## Ni2Fe3 (P4/mmm), -0.75% biaxial strain in the (100) plane
PBE results
c lattice constant: 18.11 Å
crystallographic density D_x: 8.386 g cm⁻³
average nearest-neighbour interatomic distance: 2.482 Å
shortest bond length from Ni to its first coordination sphere: 2.482 Å
first-shell Ni bond distance (max.): 2.511 Å
ε_⊥ (normal to the (100) plane): 0.403 %

## AlGaInN3 (P3m1)
PET-MAD-S 1.6 (machine-learned potential) results
cell volume per atom: 12.4 Å³ per atom

## InTe (P-6m2)
PBE+D3(BJ) results
lowest zone-centre optic mode frequency (negative when imaginary): 17.16 cm⁻¹

## In4AuAg3N4I4 (C2)
PBE results
cell volume per atom: 25.1 Å³ per atom

## RbCs2I3 (I4/mmm)
PBE results
directionally averaged hole effective mass (harmonic mean): 1.375 mₑ
Hill shear modulus: 4.22 GPa
VRH-averaged elastic modulus E: 10.86 GPa
elastic stiffness coefficient c11: 13.85 GPa
elastic stiffness coefficient c12: 8.83 GPa

## ordered In0.5Al0.5P (P-4m2), +1% biaxial strain in the (001) plane, other dimensions held
CHGNet 0.3.0+D3(BJ) (machine-learned potential) results
strain energy: 2.172 meV atom⁻¹
mean in-plane stress σ_∥ (positive = tensile): 1.536 GPa

## SnPbBa2O6 (Fm-3m), on the lattice of Ba2TiSnO6
PBE results
average nearest-neighbour interatomic distance: 2.200 Å
avg. NN distance at the Pb site (6 neighbors): 2.097 Å

## AlN (F-43m)
PBE+D3(BJ) results
Poisson's ratio ν_H in the Hill approximation: 0.240
H_V (empirical estimate): 18.62 GPa
isotropic aggregate V_P: 10.51 km/s
shear sound speed (polycrystalline): 6.143 km/s
Debye temperature Θ_D from the average sound velocity: 928.7 K
expt.: AlN (P63mc): Poisson's ratio 0.234 (ceramic, sample density 3.254 g/cm3), longitudinal speed of sound 10570 m/s; AlN (hexagonal, P63mc): Debye temperature 950 K (from elastic constants, from polycrystalline elastic constants); AlN (wurtzite, P63mc): Knoop hardness 1200 kgf/mm², or 11.77 GPa (300 K), transverse speed of sound 6333 m/s, or 6.333 km/s

## ordered Sn0.75Si0.25O2 (Cmmm)
PBE results
relative energy vs. Immm ordering: -13.31 meV atom⁻¹

## Ag3AsSe3 (R3c)
HSE06@PBE results
calculated min. direct gap: 1.953 eV

## Ni6CoMn (P4/mmm)
SevenNet-l3i5 (machine-learned potential) results
cell volume per atom: 11.1 Å³ per atom

## KNbO3 (P4mm), -1.5% uniaxial strain along [110]
r²SCAN results
⟨ε_⊥⟩: 0.591 %

## GeS, free-standing 2D crystal, +1% biaxial strain in its plane
PBEsol results
VBM depth below vacuum: 4.75 eV

## Sn2Ge2SeTe3 (Cm), -0.75% uniaxial strain along [001]
HSE06@PBE results
calculated min. direct gap: 0.704 eV

## TiZrBa2O6 (P4/mmm), -0.8% uniaxial strain along [110]
rigid-ion Morse (force field) results
strain energy: 0.691 meV atom⁻¹
applied uniaxial stress (σ > 0 for tension): -2.002 GPa

## NiCoTe2 (P-3m1)
SevenNet-l3i5 (machine-learned potential) results
cell volume per atom: 18.0 Å³ per atom

## NbSbBr (R3m)
PBE+D3(BJ) results
crystallographic density D_x: 6.845 g cm⁻³
average nearest-neighbour interatomic distance: 2.744 Å
unit-cell edge length a: 3.240 Å
c lattice constant: 23.57 Å
avg. NN distance at the Br site (3 neighbors): 2.632 Å

## B3AlP2As2 (Cm)
PET-OMat-S (machine-learned potential) results
lowest zone-centre optic mode frequency (negative when imaginary): 86.44 cm⁻¹

## GeFe2O4 (Fd-3m), +2.4% biaxial strain in the (110) plane
MACE-MPA-0 (machine-learned potential) results
cell volume per atom: 11.5 Å³ per atom
expt.: unstrained GeFe2O4 (Fd-3m): volume 10.63 Å³/atom (diffraction)

## Cu2InAlS4 (I-4), +1% biaxial strain in the (001) plane
PBE results
strain energy: 0.928 meV atom⁻¹
mean in-plane stress σ_∥ (positive = tensile): 0.762 GPa

## monoclinic HfO2 (P21/c)
PBEsol results
unit-cell edge length a: 5.078 Å
lattice parameter b: 5.157 Å
c lattice constant: 5.246 Å
crystallographic density D_x: 10.32 g cm⁻³
average nearest-neighbour interatomic distance: 2.065 Å
lattice parameter β (conventional cell): 99.65 °
expt.: a = 5.117, b = 5.175, c = 5.291 Å (on the paper's own axes), density 10.108 g/cm³ (monoclinic, baddeleyite type, 298 K, X-ray density)

## MnSr2F6 (Cmce)
PBE+U results
unit-cell edge length a: 16.00 Å
lattice parameter b: 5.739 Å
c lattice constant: 5.737 Å

## Sn4Ni3Pd (Pm)
LDA results
N(E) within ~0.2 eV of E_F: 0.278 states/eV per atom

## Al2GaInS6 (R3)
MACE-MPA-0 (machine-learned potential) results
bulk modulus B: 83 GPa